Calculated properties

AuSbBr$_4$ (P2/m, No. 10), at 1 GPa
functional: LDA
V/N: 27.9 A^3/atom

ordered Ga$_{0.5}$Al$_{0.5}$P (P$\bar{4}$m2, No. 115), +2% biaxial strain in the (001) plane
functional: PBE
V/N: 21.3 A^3/atom

ordered Ga$_{0.2}$Al$_{0.8}$P$_{0.4}$Sb$_{0.6}$ (R3m, No. 160), -1.5% biaxial strain in the (10-10) plane
functional: PBEsol
V/N: 24.9 A^3/atom

Li$_2$Be$_2$CS (P4mm, No. 99)
functional: PBE+D3(BJ)
V/N: 9.9 A^3/atom

thallium monochloride (Fm$\bar{3}$m, No. 225)
functional: PET-MAD-S 1.6 (machine-learned potential)
V/N: 33.4 A^3/atom
measured: TlCl (Pm-3m): volume = 29.68 Å³/atom (diffraction)

CaV$_2$P$_2$O$_{10}$ (Fdd2, No. 43)
functional: PBE+U
V/N: 11.5 A^3/atom
measured: volume = 11.15 Å³/atom (293 K, diffraction)

cubic Laves phase ZrZn$_2$
functional: r2SCAN
V/N: 16.5 A^3/atom
measured: volume = 16.86 Å³/atom (diffraction)

Si$_7$C (P$\bar{4}$3m, No. 215)
functional: PET-OMat-S (machine-learned potential)
V/N: 17.5 A^3/atom

thorium monosilicide (P6$_3$/mmc, No. 194), +3% uniaxial strain along [0001]
functional: PBEsol
V/N: 33.2 A^3/atom
measured: unstrained ThSi (Pnma): volume = 24.08 Å³/atom (diffraction)

lithium zinc titanium hydride (Li$_2$ZnTiH$_8$) (P$\bar{1}$, No. 2), at 15 GPa
functional: PBEsol
V/N: 6.0 A^3/atom

LaAl3C3 (P63/mmc), +1.2% biaxial strain in the (0001) plane
functional: SevenNet-0 (machine-learned potential)
V/N: 13.6 A^3/atom

GeSb$_2$S$_4$ (R$\bar{3}$m, No. 166), -1% biaxial strain in the (0001) plane
functional: LDA
V/N: 20.8 A^3/atom

ordered Hg$_{0.5}$Zn$_{0.5}$Se$_{0.5}$Te$_{0.5}$ (R3m, No. 160)
functional: PBE+D3
V/N: 23.3 A^3/atom

ordered W$_{0.5}$Mo$_{0.5}$N (P3m1, No. 156), -0.8% biaxial strain in the (0001) plane
functional: PET-OMat-S (machine-learned potential)
V/N: 10.1 A^3/atom

InGaCdO4 (R3m)
functional: PET-OMat-S+D3(BJ) (machine-learned potential)
V/N: 13.1 A^3/atom

SrSc2HfO6 (Pmc21)
functional: PBEsol
V/N: 12.0 A^3/atom

In$_6$SbBi (P$\bar{6}$m2, No. 187)
functional: PET-MAD-S 1.6 (machine-learned potential)
V/N: 30.3 A^3/atom

In3GaAs4 (P3m1)
functional: PBEsol
V/N: 26.9 A^3/atom

ordered Sn$_{0.375}$Ge$_{0.625}$ (Pm, No. 6)
functional: PBEsol
V/N: 27.1 A^3/atom

tungsten molybdenum carbide (WMoC) (I$\bar{4}$m2, No. 119)
functional: SevenNet-l3i5 (machine-learned potential)
V/N: 12.6 A^3/atom

ordered Ga$_{0.6}$Al$_{0.4}$Sb (R3m, No. 160), +4.5% biaxial strain in the (0001) plane
functional: PET-MAD-S 1.6 (machine-learned potential)
V/N: 31.2 A^3/atom

intermetallic WPtPd (Imm2, No. 44)
functional: PBEsol
V/N: 14.8 A^3/atom

Mg3ZnO4 (P3m1)
functional: LDA
V/N: 11.7 A^3/atom

rubidium thallium fluoride (RbTlF$_4$) (P4/mbm, No. 127)
functional: PET-MAD-S 1.6 (machine-learned potential)
V/N: 19.0 A^3/atom